cubic Ga$_4$SbAs$_3$ in P$\bar{4}$3m, #215 by GFN1-xTB (tight binding) => volume 25.3 Å³ per atom
monoclinic GaAlCs$_2$S$_4$ in C2, #5, -1.2% biaxial strain parallel to (001) by PET-OMat-S (machine-learned potential) => volume 32.2 Å³ per atom
tetragonal BeLiAs in P4/nmm, #129, -2% [100] uniaxial strain by GW (G₀W₀@PBE) => computed band gap 1.51 eV
RuCo2Cu in Cm by DFT-PBE (remark: doubtful) => density of states within about 0.2 eV of the Fermi level 1.129 states/eV per atom
hexagonal MoWTe$_4$ in P$\bar{6}$m2, #187 by rev-vdW-DF2 (remark: doubtful) => hole mass (harmonic mean over directions) 1.418 m_e
hexagonal Mn$_2$P in P$\bar{6}$2m, #189, spin-polarized, FM by DFT-PBE => density of states within about 0.2 eV of the Fermi level 0.885 states/eV per atom, spin polarisation near the Fermi level 52.01 %, largest spin moment on one atom 2.582 μB [observed: Mn2P (hexagonal, P-62m): ordered moment = 0.02 μB (for Mn, 4.2 K, Mn I site)]
NiTiO2Br2, sheet by DFT-PBEsol => formation energy -1.63 eV per atom
orthorhombic NiPdCo$_2$ in Pmmm, #47 by EAM (force field) (remark: without LO-TO splitting) => highest zone-center phonon frequency 283 cm⁻¹
cubic RbO$_4$I in F$\bar{4}$3m, #216 by AM05 (remark: without LO-TO splitting) => highest zone-center phonon frequency 780 cm⁻¹ [observed: RbO4I (I41/a): highest zone-centre phonon = 853.3 cm⁻¹ (powder, 293 K, Raman)]
trigonal CuLi$_2$ClBr$_2$ in P3m1, #156 by HSE03 => computed band gap 3.81 eV
CdZnS2 in P3m1, P3m1 order with 38% unlike pairs by PET-MAD-S 1.6 (machine-learned potential) => volume 22.4 Å³ per atom
tetragonal SnBa$_2$O$_4$ in I4/mmm, #139 by DFT-PBEsol => volume 16.5 Å³ per atom [observed: volume = 16.17 Å³/atom (diffraction)]
rhombohedral Al$_4$NP$_2$As in R3m, #160 by DFT-PBE => formation energy -0.55 eV per atom
AgBiF4 in Cmmm by SevenNet-l3i5 (machine-learned potential) => formation energy -1.95 eV per atom
tetragonal Ti$_2$HfSr$_3$O$_9$ in P4/mmm, #123 by DFT (r2SCAN) => computed band gap 2.15 eV
cubic perovskite AlLaO$_3$ by r2SCAN+D4 => volume 10.8 Å³ per atom [observed: volume = 11.11 Å³/atom (diffraction)]